Computed values

Calculations on Ag2SnGeTe4 [Fmm2] with PET-OMat-S (machine-learned potential) yield a shear modulus (Hill average) of 9.58 GPa, a Young's modulus (Hill average) of 25.73 GPa, a Poisson's ratio (Hill average) of 0.343, a longitudinal speed of sound in a polycrystal of 2.668 km/s, a transverse speed of sound in a polycrystal of 1.304 km/s and an elastic Debye temperature of 134.8 K.
Calculations on RuCo4Cu3 [Pmmm] with MACE-MPA-0 (machine-learned potential) yield a shear modulus (Hill average) of 81.77 GPa, a Young's modulus (Hill average) of 212.8 GPa, a Poisson's ratio (Hill average) of 0.302, a longitudinal speed of sound in a polycrystal of 5.550 km/s, a transverse speed of sound in a polycrystal of 2.958 km/s and an elastic Debye temperature of 433.2 K.
Calculations on Sn6SSeTe4 [Cm] with DFT (PBEsol) yield a shear modulus (Hill average) of 6.95 GPa, a Young's modulus (Hill average) of 18.07 GPa, a Poisson's ratio (Hill average) of 0.300, a longitudinal speed of sound in a polycrystal of 2.075 km/s, a transverse speed of sound in a polycrystal of 1.108 km/s and an elastic Debye temperature of 115.3 K.
Calculations on Zr3VAu2 [Cm] with PET-MAD-S 1.6 (machine-learned potential) (remark: doubtful: it relaxed to a cell whose proportions differ from the given one's by over 8%) yield a shear modulus (Hill average) of 43.26 GPa, a Young's modulus (Hill average) of 115.2 GPa, a Poisson's ratio (Hill average) of 0.332, a longitudinal speed of sound in a polycrystal of 4.092 km/s, a transverse speed of sound in a polycrystal of 2.052 km/s and an elastic Debye temperature of 255.2 K.
Calculations on bcc K with MACE-MPA-0 (machine-learned potential) yield a shear modulus (Hill average) of 1.03 GPa, a Young's modulus (Hill average) of 2.87 GPa, an elastic constant C11 of 5.01 GPa, an elastic constant C12 of 3.94 GPa, an elastic constant C44 of 1.61 GPa and a Poisson's ratio (Hill average) of 0.389. When K (Im-3m) is measured, the shear modulus is 1.3 GPa (bcc), the Young's modulus is 3.53 GPa (bcc), the C11 is 3.7 GPa (cubic, single crystal, 295 K), the C12 is 3.1 GPa (cubic, single crystal, 298 K, adiabatic), the C44 is 1.88 GPa (single crystal, 298 K, adiabatic) and the Poisson's ratio is 0.35 (bcc).
With MACE-MPA-0+D3(BJ) (machine-learned potential), we obtain for CaY2O4 [Fd-3m, cubic] (with the lattice vectors of CaLa2O4) a shear modulus (Hill average) of 39.81 GPa, a Young's modulus (Hill average) of 95.46 GPa, an elastic constant C11 of 93.62 GPa, an elastic constant C12 of 32.51 GPa, an elastic constant C44 of 47.51 GPa and a Poisson's ratio (Hill average) of 0.199.
With GFN1-xTB (tight binding), we obtain for Ag [Fm-3m, cubic] a shear modulus (Hill average) of 23.27 GPa, a Young's modulus (Hill average) of 65.29 GPa, an elastic constant C11 of 131.7 GPa, an elastic constant C12 of 102.5 GPa, an elastic constant C44 of 31.78 GPa and a Poisson's ratio (Hill average) of 0.403. Experiment gives it a shear modulus of 30.3 GPa (293 K, isotropic aggregate), a Young's modulus of 75.8 GPa (fcc, average), a C11 of 124 GPa (single crystal, 300 K), a C12 of 93.67 GPa (fcc, single crystal, 300 K), a C44 of 46.12 GPa (300 K, adiabatic) and a Poisson's ratio of 0.367 (isotropic).
With EAM (force field), we obtain for Fe7Ni [P2/m, monoclinic] a shear modulus (Hill average) of 72.67 GPa, a Young's modulus (Hill average) of 190.1 GPa, a Poisson's ratio (Hill average) of 0.308, a longitudinal speed of sound in a polycrystal of 5.733 km/s, a transverse speed of sound in a polycrystal of 3.020 km/s and an elastic Debye temperature of 442.6 K.
With MACE-MPA-0 (machine-learned potential), we obtain for Ti3Ag3Au [Amm2, orthorhombic] a shear modulus (Hill average) of 37.01 GPa, a Young's modulus (Hill average) of 100.6 GPa, an energy relative to the Cmcm order with 56% unlike pairs of -1.717 meV/atom, a Poisson's ratio (Hill average) of 0.360, a longitudinal speed of sound in a polycrystal of 4.297 km/s and a transverse speed of sound in a polycrystal of 2.012 km/s.
With DFT (r2SCAN), we obtain for Sn3SeTe2 [P-3m1, trigonal] (with the lattice vectors of Ge3SeTe2) a shear modulus (Hill average) of 32.48 GPa, a Young's modulus (Hill average) of 85.76 GPa, a Poisson's ratio (Hill average) of 0.320, a longitudinal speed of sound in a polycrystal of 4.126 km/s, a transverse speed of sound in a polycrystal of 2.123 km/s and an elastic Debye temperature of 237.4 K.
With DFT (PBEsol), we obtain for Rb2SrZn2S4 [C2/m, monoclinic] a shear modulus (Hill average) of 16.79 GPa, a Young's modulus (Hill average) of 41.82 GPa, a Poisson's ratio (Hill average) of 0.245, a longitudinal speed of sound in a polycrystal of 3.662 km/s and a transverse speed of sound in a polycrystal of 2.128 km/s.
With PET-MAD-S 1.6 (machine-learned potential), we obtain for Hg4ZnSeTe4 [Cm] (on the lattice of Cd4ZnSeTe4) a shear modulus (Hill average) of 13.89 GPa, a Young's modulus (Hill average) of 37.67 GPa, a Poisson's ratio (Hill average) of 0.356, a longitudinal speed of sound in a polycrystal of 2.885 km/s, a transverse speed of sound in a polycrystal of 1.364 km/s and an elastic Debye temperature of 143.3 K.